- In2Se3 (#141): r²SCAN+rVV10 formation energy from the elements -0.67 eV per atom [experiment: In2Se3 (hexagonal): formation enthalpy = -326.4 kJ/mol (298 K)]
- MoB6O12 (R-3): r²SCAN+rVV10 calculated min. direct gap 3.25 eV
- Sc6Ga2N (Fm-3m): r²SCAN average volume per atom 18.8 Å3/atom
- CaLa2Co2ThO8 (#123): HSE06 formation energy from the elements -2.92 eV per atom
- Ti2AlSi3 (Amm2): r²SCAN average volume per atom 14.5 Å3/atom
- PbInTeI (C2/m): rev-vdW-DF2 average volume per atom 35.5 Å3/atom
- InGaN2 (#33): r²SCAN average volume per atom 13.3 Å3/atom
- Sr3Ga2O6 (#139): HSE06 calculated min. direct gap 3.57 eV
- Rb2Mg2SbAs (#99): r²SCAN bulk modulus B 24 GPa
- Cs2Cu2TiGeO6 (P2/c): r²SCAN+rVV10 shear modulus 13 GPa, modulus of elasticity 36 GPa
- Hg2SbF6 (#2), H interstitial: r²SCAN+rVV10, against HSE06's band edges donor transition level below the conduction band minimum 0.26 eV, energy of the defect's acceptor level (E_VBM = 0) 0.57 eV, distance of the deepest charge transition level from the closer band edge 0.26 eV, defect formation energy of interstitial hydrogen in the +1 charge state for EF at the top of the valence band 0.89 eV
- Y2BeO4 (#62): r²SCAN average volume per atom 13.0 Å3/atom [experiment: volume = 12.98 Å³/atom (diffraction)]
- ThZr5C4N2 (P21/m): r²SCAN formation energy from the elements -1.26 eV per atom
- Be2SnSiAs4 (112) (#82): r²SCAN (remark: may be polar) γ_surf 1.02 J/m^2
- MnSb2O6 (#150): r²SCAN+U (remark: the magnetic order is undecided) magnetic moment per atom 0.19 μ_B/atom [experiment: saturation moment per atom = 0.5444 μB (trigonal chiral layered, powder, in a saturating field, 2.4 K, pulsed-field magnetisation)]
- CdSe3I2 (P-1): HSE06 calculated Eg 2.63 eV